Simulation summary

| Compound | Space group | System | experimental value | Method | Remark | Computed E_gap [eV] |
|---|---|---|---|---|---|---|
| AgSbSe | Pnma | +1.6% uniaxial strain along [001] | - | DFT-HSE06 | - | 0.68 |
| C10H14MgN4O8 | P-1, #2 | pressurized to 1 GPa | - | HSE06+D3 | - | 4.75 |
| corundum-type Ga2O3 | - | - | band gap 5.1 eV (α, corundum) | DFT-HSE06 | - | 4.61 |
| Zn3N2 | C2/m, #12 | - | Zn3N2 (cubic anti-bixbyite, Ia-3): band gap 1.15 eV (film, optical transmittance and reflectance) | EV93 | - | 0.00 |
| PtCo3Ge4 | C2/m, #12 | with the lattice vectors of Co3NiGe4 | - | HSE12s | - | 0.00 |
| Cs4Rb4ZnHgBi4 | C2/m | at 0.5 GPa | - | DFT-HSE06 | - | 0.92 |
| Ag6AsPO8 | R3, #146 | - | - | DFT-HSE06 | doubtful | 1.51 |
| C24H15F6O8PSe8 | P-1, #2 | - | - | r2SCAN+D3(BJ) | doubtful: so small a gap may close between the k-points | 0.03 |
| Ti2Sc3N4 | R-3m, #166 | - | - | DFT-r2SCAN | - | 0.00 |
| SrC2 | C2/m, #12 | - | - | DD-PBE0 | - | 4.67 |
| stannite-type ZnCu2SiS4 | - | - | ZnCu2SiS4 (α, orthorhombic): band gap 3.25 eV | evGW0@r2SCAN | - | 2.22 |
| ordered GaSe0.5S0.5 | P2/m, #10 | [010] axis strained uniaxially by -0.5% | - | DFT-HSE06 | - | 2.16 |
| ZnCu2Fe | P4/mmm, #123 | - | - | HSE12s | - | 0.00 |
| C4H6I2N2Zn | Cmcm | at 2 GPa | - | rVV10 | - | 3.42 |
| C24H10F24N10Ir2 | P-1 | - | - | DFT (LDA) | - | 2.80 |
| V3Cr5 | Cmmm | - | - | DFT-r2SCAN | - | 0.00 |
| Al4Co2RhRu | I4/mmm, #139 | - | - | DFT-PBEsol | - | 0.00 |
| O | P4_2/mnm, #136 | pressurized to 6 GPa | - | SOGGA | - | 0.00 |
| Au4Pd3Hf2 | C2/m, #12 | [010] axis strained uniaxially by +2.4% | - | DFT-HSE06 | - | 0.00 |
| Zr3Ge4 | Cmcm, #63 | (100) in-plane biaxial strain of +2%, no out-of-plane cell relaxation | - | DFT-PBEsol | - | 0.00 |
| Al2Ga2BP5 | R3m, #160 | - | - | r2SCAN0 | - | 2.58 |
| Al2Ge2O7 | C2/m, #12 | pressurized to 9 GPa | - | DFT-PBEsol | - | 4.04 |
| Ti2VSi3C6 | P3m1, #156 | [11-20] axis strained uniaxially by -2% | - | DFT (LDA) | - | 0.00 |
| Sn4Au3Co | P-3m1, #164 | - | - | DFT-HSE06 | - | 0.00 |